DFT results

MACE-MPA-0 (machine-learned potential) gives CdSiN2 (No. 8) a volume of 12.6 Å^3/atom.

Experiment gives ZnS (8-layer polytype, P63mc) a volume of 19.71 Å³/atom (diffraction). PBEsol gives ZnS (P63/mmc) a volume of 16.0 Å^3/atom.